| Crystal | Space group | Case | observed | Theory | Result |
|---|---|---|---|---|---|
| Cs₃RhF₆ | C2/m, monoclinic | - | - | r²SCAN | lattice constant a 11.41 Å; lattice constant b 6.524 Å; lattice constant c 6.898 Å; density 4.798 g/cm³; mean distance to the nearest neighbour 2.284 Å; β of the conventional cell 123.9 ° |
| SrCaPt₄Sb₄ | P4mm, tetragonal | (001) plane strained biaxially by +3% | - | r²SCAN | lattice constant a 4.821 Å; lattice constant c 10.13 Å; density 9.833 g/cm³; mean distance to the nearest neighbour 2.809 Å; shortest distance from Sb to its first shell of neighbours 2.604 Å; longest distance from Sb to its first shell of neighbours 2.726 Å |
| NbS3-I | P-1 | - | a = 4.963, b = 6.73, c = 9.144 Å (single crystal, single-crystal X-ray diffraction, on the paper's own axes), density = 4.143 g/cm³ (distorted ZrSe3 type) | HSE06+D3 | lattice constant a 4.949 Å; lattice constant b 6.688 Å; lattice constant c 9.271 Å; density 4.122 g/cm³; mean distance to the nearest neighbour 2.229 Å; shortest distance from Nb to its first shell of neighbours 2.432 Å |
| Mn₄P₃ | C2/m, monoclinic | at a pressure of 6 GPa | - | r²SCAN | lattice constant a 12.72 Å; lattice constant b 3.166 Å; lattice constant c 8.574 Å; density 6.113 g/cm³; mean distance to the nearest neighbour 2.260 Å; shortest distance from Mn to its first shell of neighbours 2.215 Å |
| BaAgBi | P6₃/mmc, hexagonal | (112̄0) plane strained biaxially by +3% | unstrained BaAgBi (P63/mmc): a = 4.953, c = 9.146 Å | GGA-PBEsol | lattice constant a 5.011 Å; lattice constant c 9.396 Å; density 7.564 g/cm³; mean distance to the nearest neighbour 3.116 Å; shortest distance from Ba to its first shell of neighbours 3.658 Å; longest distance from Ba to its first shell of neighbours 3.785 Å |
| Sr₅N₂Se₂ | C2/m, monoclinic | (001) plane strained biaxially by -3% | - | HSE | lattice constant a 13.80 Å; lattice constant b 4.882 Å; lattice constant c 8.127 Å; density 4.519 g/cm³; mean distance to the nearest neighbour 2.644 Å; shortest distance from Se to its first shell of neighbours 2.996 Å |
| Cu₂GeS₃ | Imm2, orthorhombic | - | Cu2GeS3 (tetragonal): density = 4.46 g/cm³ (experimental, not X-ray) | GGA-PBEsol | lattice constant a 3.757 Å; lattice constant b 11.06 Å; lattice constant c 5.231 Å; density 4.519 g/cm³; mean distance to the nearest neighbour 2.248 Å |
| Hg₂SnS₂Te | I4/mmm, tetragonal | at a pressure of 1.5 GPa | - | r²SCAN | lattice constant a 4.232 Å; lattice constant c 16.37 Å; density 8.060 g/cm³; mean distance to the nearest neighbour 2.646 Å; shortest distance from Sn to its first shell of neighbours 2.735 Å; longest distance from Sn to its first shell of neighbours 2.992 Å |
| Ru₄RhNi | P3m1, trigonal | - | - | r²SCAN | lattice constant a 2.683 Å; lattice constant c 12.63 Å; density 11.94 g/cm³; mean distance to the nearest neighbour 2.586 Å |
| Na₂AgAuTe₂ | P6̄m2, hexagonal | - | - | r²SCAN | lattice constant a 4.702 Å; lattice constant c 8.334 Å; density 6.307 g/cm³; mean distance to the nearest neighbour 2.950 Å |
| Cr₂TeO₆ | P4₂/mnm, tetragonal | spin polarization neglected | Cr2TeO6 (P42/mnm): a = 4.545, c = 8.995 Å (4 K, neutron powder diffraction) | r²SCAN | lattice constant a 4.524 Å; lattice constant c 9.149 Å; density 5.810 g/cm³; mean distance to the nearest neighbour 1.916 Å |
| CrN | I4/mmm | -1% biaxial strain in the (110) plane | unstrained CrN (NaCl type, Fm-3m): density = 6.1 g/cm³ (X-ray density, X-ray powder diffraction) | r²SCAN | lattice constant a 2.937 Å; lattice constant c 4.102 Å; density 6.196 g/cm³; mean distance to the nearest neighbour 2.051 Å; shortest distance from N to its first shell of neighbours 2.051 Å; longest distance from N to its first shell of neighbours 2.090 Å |